Calculated properties

[HSE06 hybrid DFT] orthorhombic ScPtNiZn [F222, no. 22]: calculated band gap = 0.00 eV
[r²SCAN+SOC] orthorhombic TiHg [Pmma, no. 51]: calculated band gap = 0.00 eV
[HSE06 hybrid DFT] Mg2YAg [F-43m]: calculated band gap = 0.00 eV
[mBJ] monoclinic Hf₃S₂Se₃Te [Cm, no. 8]: calculated band gap = 0.70 eV
[DD-r²SCANH] tetragonal ordered Mg₀.₈Zn₀.₂O [I4/mmm, no. 139], at 12 GPa: calculated band gap = 6.74 eV
[r2SCAN meta-GGA] Al2PAs [Pmc21], at 2 GPa: calculated band gap = 2.02 eV
[PBE0] monoclinic BF₂ [P2₁/c, no. 14]: calculated band gap = 7.58 eV
[HSEsol] tetragonal zinc tin arsenide (ZnSnAs₂) [P4̄m2, no. 115]: calculated band gap = 0.41 eV [experimental value: ZnSnAs2 (I-42d): band gap = 0.67 eV]
[DFT (PBEsol)] tetragonal ordered Sr₀.₅Ca₀.₅Te [P4/mmm, no. 123]: calculated band gap = 1.45 eV
[HSE06 hybrid DFT] rhombohedral ordered Ga₁.₅Al₁.₅BAs₄ [R3m, no. 160]: calculated band gap = 0.87 eV
[DFT-LDA] monoclinic ordered BaSn₀.₅Ge₀.₅O₃ [P2₁, no. 4]: calculated band gap = 2.59 eV
[GW (G0W0 from r²SCAN)] orthorhombic MgScAlO₄ [Imma, no. 74]: calculated band gap = 6.92 eV
[MN15] rhombohedral ordered Mg₀.₄Cd₀.₆S [R3m, no. 160], +1.5% biaxial strain in the (0001) plane, other dimensions held: calculated band gap = 3.94 eV
[HSE06 hybrid DFT] orthorhombic yttrium indium oxide (YInO₃) [Pna2₁, no. 33]: calculated band gap = 4.23 eV [experimental value: YInO3 (P63cm): band gap = 3.8 eV (powder, diffuse reflectance edge)]
[r²SCAN0] monoclinic Pb₅CdS₆ [C2/m, no. 12]: calculated band gap = 2.19 eV
[DFT (PBEsol)] Ti₂ZnN MAX phase, +2.4% uniaxial strain along [1-100]: calculated band gap = 0.00 eV